Calculated properties

AgInTe2 (P21) was studied in GW (G0W0 from HSE06), where its calculated VBM–CBM gap equals 0.59 eV. When AgInTe2 (I-42d) is measured, the band gap is 0.96 eV. Within r2SCANh, Tl$_2$Rb$_2$TeSe (C2/c) is found to have a calculated VBM–CBM gap of 1.04 eV. Within HSE06, Co$_2$Mg$_3$ (P$\bar{3}$m1) is found to have a calculated VBM–CBM gap of 0.00 eV. Na$_2$ZnCdAs$_2$ (P$\bar{4}$m2) was studied in M06-SX, where its calculated VBM–CBM gap equals 0.81 eV. SnGePb$_6$ (Pmm2) was studied in LDA, where its calculated VBM–CBM gap equals 0.00 eV. UReB$_3$ (P6$_3$/mmc) (under biaxial strain of +2.4% in the (0001) plane) was studied in HSE06, where its calculated VBM–CBM gap equals 0.00 eV. Au$_3$PSSe$_3$ (Cm) was studied in MN15 (remark: doubtful), where its calculated VBM–CBM gap equals 2.85 eV. Within r²SCAN, YZnIn (C2/m) is found to have a calculated VBM–CBM gap of 0.00 eV. ZrTiVN3 (P3m1) (+0.8% biaxial strain in the (0001) plane) was studied in r²SCAN, where its calculated VBM–CBM gap equals 0.00 eV. Pb2CdZnSe4 (Pm) was studied in PBEsol, where its calculated VBM–CBM gap equals 0.98 eV. Sr$_2$Pd$_3$CuBi$_4$ (P$\bar{4}$m2) (-0.8% uniaxial strain parallel to [100]) was studied in TM, where its calculated VBM–CBM gap equals 0.00 eV. Within HSE06, Si5CSn4 (R3m) (at 3 GPa) is found to have a calculated VBM–CBM gap of 0.00 eV.